Computed values

formula & symmetry & system & theory & remark & result & measured \\
\hline
monoclinic Ag2BaSiSe2Te2 & C2 & - & PBEsol & - & atomic volume 27.7 Å^3/atom & - \\
orthorhombic ZnSiN2 & - & - & DSH & doubtful: differences from other cells or methods may come from unequal k-meshes, smearings or other settings & calculated smallest direct gap 5.873 eV & - \\
tetragonal SnMgAgNaS4 & I-4 & - & r2SCAN & - & volumetric mass density 3.364 g/cc; mean nearest-neighbour distance 2.475 Å; cell parameter a 5.620 Å; cell parameter along the c axis 12.57 Å; average distance from the Mg site to its 4 nearest neighbors 2.469 Å & - \\
tetragonal Co3Ge & I4/mmm & - & PBEsol & - & net magnetic moment μ 0.70 μ_B/atom & - \\
cubic Mg6NPAs2 & Fm-3m & - & r²SCAN+rVV10 & - & CBM effective mass 0.10 m₀ & - \\
CdGaAsSe & R3m & - & PET-OMat-S (machine-learned potential) & - & softest optical mode frequency at q = 0 (negative if unstable) 42.85 cm⁻¹ & - \\
AuPbAsO4 & P-1 & - & DD-RSH-CAM & - & calculated bandgap energy 4.23 eV & - \\
cubic MnF3 & Pm-3m & - & optB88-vdW & - & atomic volume 14.1 Å^3/atom & MnF3 (C2/c): volume = 12.55 Å³/atom (diffraction) \\
K2Li2SeTe & P4mm & +2.4% uniaxial strain along [110] & r2SCAN & - & atomic volume 27.6 Å^3/atom & - \\
Cd3Hg3S2Se4 & P1 & - & rVV10 & doubtful: it includes the strain energy of another functional's geometry & formation energy referenced to the Cc phases of Cd3SSe2 and Hg3SSe2 0.513 meV per atom & - \\
tetragonal ZnCa4Se5 & I-4m2 & - & WC & without LO-TO splitting & top zone-centre optical mode 283 cm⁻¹ & - \\
cubic InAl3Se4 & Pm-3m & uniaxially strained by -0.8% along [110] & PBEsol & without LO-TO splitting & top zone-centre optical mode 187 cm⁻¹ & - \\
Be4Te3Se & Amm2 & +2% biaxial strain in the (010) plane & PBEsol & - & atomic volume 22.2 Å^3/atom & - \\
Mg3GeS4 & I-42m & - & r²SCAN+rVV10 & - & direction-averaged hole mass mh (harmonic mean) 0.884 m₀ & - \\
rhombohedral Sn2GeSi2 & R-3m & -0.8% (0001) biaxial strain & r2SCAN & - & electronic DOS in a window of about ±0.2 eV centered on the Fermi energy 0.104 states/eV per atom; elastic strain energy 1.459 meV per atom; average in-plane stress (tensile positive) -1.079 GPa & - \\
K4Cu4SeS3 & Imm2 & +2.4% biaxial strain in the (010) plane, other dimensions held & PET-OMAD-S+D3(BJ) (machine-learned potential) & without LO-TO splitting & top zone-centre optical mode 298 cm⁻¹ & - \\
orthorhombic PtNi3Co2Fe2 & Fmmm & - & PET-OMat-S (machine-learned potential) & - & Voigt–Reuss–Hill shear modulus 95.93 GPa; VRH-averaged elastic modulus E 245.7 GPa; highest Gamma-point phonon wavenumber of the calculated cell 293.5 cm⁻¹; formation energy referenced to the P4/mmm phases of FeCoNi2 and FeCoPt2 -0.090 meV per atom; Poisson's ratio νH in the Hill approximation 0.281; isotropic aggregate VP 5.446 km/s & - \\
tetragonal Cu4Hg & I4/m & - & PBEsol & - & formation energy per atom 0.07 eV atom⁻¹ & - \\
Zn4S3Se & Cm & - & mTASK & - & calculated smallest direct gap 3.758 eV & - \\
Ca2SeTe & P4/mmm & - & PET-OMat-S (machine-learned potential) & - & atomic volume 29.8 Å^3/atom & - \\
orthorhombic Ag3Sb & Pmmn & +1.5% (010) biaxial strain & PET-OMat-S (machine-learned potential) & - & atomic volume 20.1 Å^3/atom & unstrained Ag3Sb (Pmmn): volume = 19.03 Å³/atom (diffraction) \\
tetragonal Bi3O4I & P4/mmm & - & LDA & - & calculated smallest direct gap 1.854 eV & - \\
Ru2Ge3 & P-4c2 & - & HSE06 & - & atomic volume 15.0 Å^3/atom & volume = 14.76 Å³/atom (diffraction) \\
rhombohedral In4BAs5 & R3m & - & HSE06 & doubtful: it includes the strain energy of another functional's geometry & formation energy per atom -0.07 eV atom⁻¹ & - \\